| compound | symmetry | system | experimental value | theory | remark | result |
|---|---|---|---|---|---|---|
| C4S6 | P21/c | -3% biaxial strain in the (010) plane, other dimensions held | - | DD-RSH-CAM | - | theoretical smallest direct gap 3.105 eV |
| tetragonal Co4NNi4 | I4/mmm | +2.4% uniaxial strain along [001] | - | GGA-PBEsol | - | mean transverse strain -0.682 % |
| rhombohedral Al5As6In2Sb | R3m | +1.5% uniaxial strain along [1-100] | - | vdW-DF3-opt1 | - | volume 25.5 Å³ per atom |
| Co6Al | R-3 | at 1.5 GPa | - | r²SCAN | - | change in volume -0.816 % |
| rhombohedral Ta2V3W | R-3m | - | - | HISS+SOC | - | density of states within about 0.2 eV of the Fermi level 0.225 states/eV per atom |
| cubic AlNiTcTi | F-43m | - | - | PET-OMat-S (machine-learned potential) | without LO-TO splitting | top optical phonon 315 cm⁻¹ |
| rhombohedral Ga2N8Sc3Y3 | R3m | - | - | HISS+SOC | - | mean electron mass 0.41 electron masses |
| V5Se4 | I4/m | - | - | GGA-PBEsol | - | density of states within about 0.2 eV of the Fermi level 0.712 states/eV per atom |
| cubic As | Pm-3m | - | As (R-3m): volume 21.53 Å³/atom (diffraction) | r2SCAN+D3(BJ) | doubtful | volume 19.3 Å³ per atom |
| tellurite (O2Te) | - | at 2 GPa | - | r2SCAN+D3(BJ) | - | mean electron mass 0.59 electron masses |
| tetragonal CFe2NiZn | P4/mmm | on the lattice of Fe2NiZnN | - | GGA-PBEsol | - | density of states within about 0.2 eV of the Fermi level 0.811 states/eV per atom; spin polarisation near the Fermi level -31.48 %; shear modulus (Hill average) 95.10 GPa; Young's modulus (Hill average) 248.5 GPa; elastic constant C11 433.5 GPa; elastic constant C12 147.2 GPa |
| triclinic CoF6Ge2 | P-1 | - | - | r2SCAN+rVV10 | - | theoretical band gap 1.96 eV |